First-principles data

compound & space group & functional & C33 [GPa] & C44 [GPa] & C66 [GPa] & expt. \\
\hline
skutterudite iridium triarsenide & - & HSE06+D3 & 320 & 100 & 100 & - \\
garnet-type Co$_{3}$Al$_{2}$Si$_{3}$O$_{12}$ & - & HSEsol & 326 & 92.9 & 92.9 & - \\
cubic BAs & F-43m & vdW-DF-cx & 271 & 147 & 147 & C44 = 149 GPa (zinc blende, single crystal, 300 K, picosecond ultrasonics with literature bulk modulus) \\
wurtzite gallium mononitride & - & vdW-DF3-opt2 & 368 & 89.9 & 107 & C33 = 398 GPa (wurtzite), C44 = 101 GPa (wurtzite), C66 = 123 GPa \\